DFT results

RbSbTe2 in R-3m, rhombohedral, temperature: 300 by PET-OMAD, anharmonic (SCPH), on a structure that the potential relaxed and DFT didn't → minimum static SCPH frequency in the supercell at room temperature with a machine-learning interatomic potential 24 cm-1, static ω of the softest cell-doubling phonon (T = 300 K, SCPH, ML potential) 24 cm-1, lowest static optical phonon frequency at Γ, if that mode is polar (SCPH, ML potential, 300 K) 53 cm-1, σ^A(300 K) from SCPH using an ML potential 0.35, vibrational free energy F_vib at room temperature (SCPH, ML potential) -81.8 meV atom⁻¹, lowest temperature of dynamical stability from SCPH with an MLIP 0.0 K
BaNbO3F in Cmc2_1, orthorhombic by DD-r²SCANH with spin-orbit coupling → offset of the lowest direct gap above the band gap computed with DD-r²SCANH 0.62 eV
Zr2BiN in P6_3/mmc, hexagonal by r²SCAN+rVV10 → heat of formation -1.13 eV per atom
LiPtTe in P6_3mc, hexagonal by r2SCAN → V/N 19.5 Å3/atom
Be3PdS4 in P4_2/mmc, tetragonal, temperature: 300, bands: hse06, carriers: holes, doping: 19 by perturbation theory (r²SCAN) → AMSET input high-frequency relative permittivity 6.6
NaGe3P3 in Pmc21 by r²SCAN, averaged at 300 K → average hole effective mass 0.94 m0
Li2WO3(TeO3) in P31c, trigonal by r²SCAN+rVV10 → maximum phonon frequency ω_max at the Gamma point (no NAC) 934 cm-1, wavenumber of the most intense Raman band in the 120–400 cm⁻¹ region 265 cm-1, Raman scattering efficiency of the strongest peak in the 120–400 cm⁻¹ range 284.5 10⁻⁹ per cm and steradian, total Raman scattering efficiency in the 120–400 cm⁻¹ range (excluding LO modes) 1145.0 10⁻⁹ per cm and steradian, area of the most intense Raman band in the 120–400 cm⁻¹ range as a percentage of the full-spectrum area 11 %
KNa7Be4I16 in Pm, monoclinic by HSE06 → theoretical E_g (with SOC) 4.11 eV
HgI in R-3m, rhombohedral by HSE06+D3 → V/N 41.4 Å3/atom [experimental value: HgI (I4/mmm): volume = 34.92 Å³/atom (150 K, diffraction)]
TlAgHfTe3 in Cmc2_1, orthorhombic by r2SCAN → total magnetic moment per atom 0.00 μB per atom
Li5SbO5 in C2/m, monoclinic by r²SCAN+rVV10 → V/N 9.0 Å3/atom [experimental value: volume = 9.64 Å³/atom (diffraction)]
Sn2OF2 in C2/m, monoclinic by r2SCAN → total magnetic moment per atom 0.00 μB per atom
La2CF in R-3m by PBEsol → intrinsic resistivity at 300 K 27.4 μΩ cm
SrAg4Sb2 in R-3m, rhombohedral by HSE06 with spin-orbit coupling → E_g (HSE06+SOC) 0.00 eV, E_inv (HSE06, negative for inverted bands) 0.03 eV, topological gap (HSE06) 0.00 eV
SnAsI in R3m, rhombohedral by derived from a calculation of effective masses (r²SCAN on HSE06+D3's structure, without spin-orbit coupling) → electron effective mass averaged in the layer plane from r2SCAN 0.31 m0
RbAlF4 in P4/mbm, tetragonal by r2SCAN → static ε_r 6.3
BaPdTl in P2_13, cubic by a learned potential, which relaxed it where DFT didn't → volume from machine-learning force field relaxation without DFT refinement 30.83 Å3/atom, formation energy after relaxation with a machine-learned potential only -0.514 eV per atom, energy above hull (E_hull) from relaxation with only a machine learning interatomic potential 77 meV atom⁻¹
CsCl-type CsAu by HSE06 → V/N 42.0 Å3/atom [experimental value: volume = 38.71 Å³/atom (diffraction)]
LiHg3 in Pm-3m, cubic by PBEsol with the coupling to phonons → Sommerfeld constant γ 5.69 mJ/(mol K²)
In2Sn3I2 in P-4m2, tetragonal by r²SCAN+rVV10 → density ρ 5.17 g/cm^3, energy relative to competing phases 74 meV atom⁻¹, cohesive energy E_c 2.88 eV per atom
RbLuZnF6 in F-43m, cubic by r2SCAN → electronic part of the relative permittivity (ε_el) 2.16, lowest optical phonon frequency at Γ 80 cm-1, highest optical phonon frequency for q → 0 including the nonanalytic term 567 cm-1
RuRhSb2 in Pmc2_1, orthorhombic by r²SCAN+rVV10 → V/N 18.3 Å3/atom
BaZr2S3 in P-3m1, trigonal by r²SCAN+rVV10 → V/N 21.3 Å3/atom
CuSe2 in Pa-3, cubic by r2SCAN → r2SCAN square-wire resistivity ρ (w = 8 nm, T = 300 K) 68.4 μΩ cm
Ca2NH in Fd-3m, cubic by r2SCAN → V/N 15.9 Å3/atom [experimental value: volume = 16.28 Å³/atom (293 K, diffraction)]
Ag3PS4 in I-42m, tetragonal by r2SCAN → heat of formation -0.25 eV per atom
Ta2MoBC2 in Cmcm by PBEsol → heat of formation -0.68 eV per atom
CrSCl in I4_1md, tetragonal by r²SCAN+rVV10 → maximum on-site magnetic moment 2.79 μB, saturation magnetisation μ_0M_s 0.60 T, energetic preference for ferromagnetism over the lowest-lying alternative ordering 36 meV per magnetic atom
BaCuP in P2_13, cubic by r²SCAN+rVV10 → heat of formation -0.88 eV per atom
KWSbO6 in Imma, orthorhombic by r2SCAN → total magnetic moment per atom 0.00 μB per atom
SrAuSb in P-6m2, hexagonal by PBE → net transport spin polarization along the majority-spin direction 0.0 %
CaPb2Cl6 in P-62m, hexagonal by HSE06 → theoretical min. direct gap 4.02 eV